DFT results

LiBiO3 in Pccn by HSE06 → calculated energy band gap 1.70 eV [observed: optical gap = 1.63 eV (diffuse reflectance)]
WO₃ in P4/nmm by DD-r²SCANH with spin-orbit coupling → calculated energy band gap 2.09 eV [observed: WO3 (P21/c): band gap = 2.68 eV (bulk)]
CaAl2Si2-type BaMg₂As₂ by QSGW → calculated energy band gap 2.38 eV
Li2VO3 in Cmcm by r²SCAN+U → calculated energy band gap 1.31 eV
ordered MgTe₀.₇₅Se₀.₂₅ in Pmm2 by HSE06 → calculated energy band gap 2.90 eV
beta-NaFeO2-type LiGaSe₂ by HSE06 → calculated energy band gap 3.21 eV [observed: band gap = 3.57 eV]
In4Se3S in P63mc by HSE06 → calculated energy band gap 1.28 eV
TaSe₇F₄₈ in R3̄ by HSE06+D3 → calculated energy band gap 0.99 eV
Ca3Ni2Ge3 in Cmcm by PBEsol → calculated energy band gap 0.00 eV
Mn₂CoGa in Imm2 by r2SCAN → calculated energy band gap 0.00 eV [observed: Mn2CoGa (F-43m): band gap = 0 eV (metallic, no gap)]
quartz-type GaPO₄ by r²SCAN+rVV10 → calculated energy band gap 5.34 eV [observed: band gap = 7.1 eV]
Li₇VAs₄ in C2/c by HSE06 → calculated energy band gap 1.68 eV
wurtzite GaN by an optimally tuned hybrid with spin-orbit coupling → calculated energy band gap 3.48 eV [observed: band gap = 3.4 eV (wurtzite, optical)]
Bi4Si3O12 in I-43d by DD-RSH-CAM with spin-orbit coupling → calculated energy band gap 5.99 eV [observed: optical gap = 4.35 eV (single crystal, transmission cut-off wavelength)]
In8Mo12O47 in P1 by r2SCAN → calculated energy band gap 2.58 eV
MgCd₂ZnTe₄ in I4̄ by HSE06 → calculated energy band gap 2.12 eV
NaHgI₃ in C2/c by HSE06 → calculated energy band gap 2.52 eV
InSbSe in Pnma by HSE06 → calculated energy band gap 1.18 eV
TiGe₁₁N₁₆ in Pm by r²SCANh → calculated energy band gap 3.69 eV
BaNi₄Sn₁₂ in Im3̄ by HSE06 → calculated energy band gap 0.00 eV
ordered GaSe₀.₅S₀.₅ in P3̄m1, start: r²SCAN by GW (G0W0@r²SCAN) → calculated energy band gap 2.40 eV
ordered Hf₀.₅Zr₁.₅C in P3̄m1 by r2SCAN → calculated energy band gap 0.00 eV
BaSnS₂ in P2₁/c by HSE06 → calculated energy band gap 2.33 eV [observed: band gap = 2.4 eV (monoclinic)]
Hf₅N₄ in C2/m by HSE06 → calculated energy band gap 0.00 eV
HfTeSe₄ in P2/m by HSE06 → calculated energy band gap 1.17 eV
HfTi3N4 in Pm-3m by HSE06 → calculated energy band gap 0.00 eV
ordered Ga₀.₂₅Al₀.₇₅N in Pm by r²SCANh → calculated energy band gap 4.95 eV [observed: Ga0.25Al0.75N (alloy, wurtzite, P63mc): band gap = 5.25 eV (film, 300 K, deep-UV photoluminescence)]
GeSi₂S₆ in C2/c by G0W0 with spin-orbit coupling → calculated energy band gap 3.34 eV
orthorhombic inverse perovskite Ca₃GeO in Pnma by DD-RSH-CAM with spin-orbit coupling → calculated energy band gap 0.56 eV [observed: Ca3GeO (Imma): optical gap = 0.8 eV (from a Tauc plot for a direct gap, at room temperature, by diffuse reflectance, on a pressed powder)]
Ba3CuAg in P21/m by r²SCAN+rVV10 → calculated energy band gap 0.00 eV
TmPt₇ in Fm3̄m by r2SCAN (remark: 4f levels left out) → calculated energy band gap 0.00 eV
Ge3Si13 in P1, start: r²SCAN by GW (G0W0@r²SCAN) → calculated energy band gap 1.25 eV